Calculated properties

Ni$_{3}$Cu$_{3}$Sn$_{2}$ (Pmm2, no. 25) was studied in DFT-r2SCAN, where its D(E) averaged from about 0.4 eV below to about 0.4 eV above E$_{F}$ equals 0.500 states/eV per atom.
MnFe$_{6}$(100) surface (C2/m, no. 12) (d$_{slab}$ = 4.4 Å) was studied in DFT-PBEsol, where its work function equals 4.36 eV.
Within DFT (LDA), TiMo(110) surface (C2/m, no. 12) (d$_{slab}$ = 3.9 Å) is found to have a D(E) averaged from about 0.2 eV below to about 0.2 eV above E$_{F}$ of 0.899 states/eV per atom.
Within DFT (LDA), NbMo$_{5}$(010) surface (Cmmm, no. 65) (d$_{slab}$ = 20.0 Å) is found to have a mean nearest-neighbour distance of 2.671 angstrom, a film thickness (nucleus to nucleus) of 17.64 angstrom and a shortest interatomic distance of 2.635 angstrom.
A neutral P vacancy in In2PSb (R3m) (28-atom cell, from the pure elements) was studied in DFT (LDA) (remark: doubtful: it includes the strain energy of another functional's geometry), where its E$_{f}$ equals 2.11 eV.
Within MEAM (force field), Ni (Fm-3m, no. 225) is found to have a longitudinal wave speed c$_{L}$ in a polycrystal of 5.913 km/s, a transverse acoustic velocity v$_{T}$ in polycrystalline form of 3.229 km/s and an elastic Debye temperature θ$_{D}$ of 483.4 K. In the lab, Ni (Fm-3m) shows a longitudinal speed of sound of 5700 m/s (293 K), a transverse speed of sound of 3 km/s (polycrystal, 295 K) and a Debye temperature of 456 K (bulk).
Nb substituting for Hf in HfZrS3Te (P3m1) (1 in 4) was studied in r2SCAN+D3(BJ), where its substitution energy E$_{sub}$ equals 2.64 eV.
MnBiSbTe$_{4}$ (R3m, no. 160) was studied in DFT (LDA) (remark: doubtful: the gap is so narrow that the bands may be crossed or inverted), where its calculated E$_{g}$ equals 0.14 eV.
Within SevenNet-0 (machine-learned potential), Mg$_{2}$CdZnTe$_{2}$O$_{2}$ (Pm, no. 6) (remark: doubtful: it relaxed to a cell whose proportions differ from the given one's by over 8%) is found to have a highest Γ-point phonon frequency of the simulation cell of 531.4 cm^-1.
Aluminum replacing germanium in Ge$_{2}$SiC (P-4m2, no. 115) (1 in every 16 substituted) was studied in DFT-r2SCAN, where its D(E) averaged from about 0.4 eV below to about 0.4 eV above E$_{F}$ equals 0.113 states/eV per atom.
Ga2AlAsSb2 (Imm2) was studied in LAK (remark: doubtful), where its m$_{e}$* equals 0.08 mₑ.
Within DFT-PBE, HfZrO$_{4}$(110) surface (I4$_{1}$/a, no. 88) (d$_{slab}$ = 7.1 Å) is found to have an EA of 2.25 eV.
Within RPBE, a neutral missing carbon atom in TiMoC$_{2}$ (R-3m, no. 166) (calculated in a cell of 28 atoms) is found to have a D(E) averaged from about 0.4 eV below to about 0.4 eV above E$_{F}$ of 0.376 states/eV per atom.
Within PET-MAD-S 1.6 (machine-learned potential), CaCuP (P6$_{3}$/mmc, no. 194) is found to have an average volume per atom of 18.3 Å³/atom.
An ultrathin sheet of ZnAl$_{2}$P$_{2}$I$_{2}$ (Fmm2, no. 42) (1-layer slab) was studied in PET-MAD-S 1.6+D3(BJ) (machine-learned potential), where its ΔH$_{f}$ equals -0.42 eV/atom.
TaNb(010) surface (Cmmm, no. 65) (d$_{slab}$ = 9.3 Å) was studied in DFT-PBE, where its work function equals 4.69 eV.
Within DFT-PBEsol, bismuth replacing silicon in zinc-blende SiGe (dopant: Bi, 6.25%) is found to have a cell length a of 5.595 angstrom, an average distance from the dopant site to its 4 nearest neighbors of 2.700 angstrom and a relative variation of the volume per atom of 2.097 %.
Within DFT-PBE, V$_{2}$ZnAl(110) surface (P4/mmm, no. 123) (d$_{slab}$ = 3.7 Å) (remark: doubtful) is found to have a D(E) averaged from about 0.2 eV below to about 0.2 eV above E$_{F}$ of 0.561 states/eV per atom.
Within DFT-PBEsol, the (10-10) surface of Mn3FeTe4 (P-3m1) (10.6 Å film) is found to have a mean nearest-neighbour distance of 2.634 angstrom, a film thickness (nucleus to nucleus) of 9.642 angstrom and a shortest interatomic distance of 2.453 angstrom.
SnSi$_{5}$C$_{2}$(010) surface (Cm, no. 8) (d$_{slab}$ = 5.4 Å) was studied in PET-OMAD-S (machine-learned potential), where its surface energy per unit area equals 1.32 J/m2.
TiSi(100) surface (Cmmm, no. 65) (d$_{slab}$ = 7.2 Å) was studied in DFT-PBEsol, where its mean nearest-neighbour distance equals 2.616 angstrom, its film thickness (nucleus to nucleus) equals 5.465 angstrom and its shortest interatomic distance equals 2.585 angstrom.
Within PET-MAD-S 1.6 (machine-learned potential), a neutral missing selenium atom in TaNbS$_{2}$Se$_{2}$ (P-6m2, no. 187) (vs. pure elements, 24 atoms/cell) (remark: doubtful: it includes the strain energy of another functional's geometry) is found to have an E$_{f}$ of 2.90 eV.
Within DFT-PBEsol, HfSi$_{2}$N$_{4}$ (R3m, no. 160) (remark: doubtful: it includes the strain energy of another functional's geometry) is found to have a ΔH$_{f}$ of -1.03 eV/atom.
A neutral I interstitial in ZnZrI6 (R3) (32-atom cell) was studied in HSE06@PBE, where its calculated highest occupied to lowest unoccupied eigenvalue gap equals 0.990 eV, its total spin moment per cell equals 1 Bohr magnetons and its largest single-site spin moment (m$_{max}$) equals 0.226 Bohr magnetons.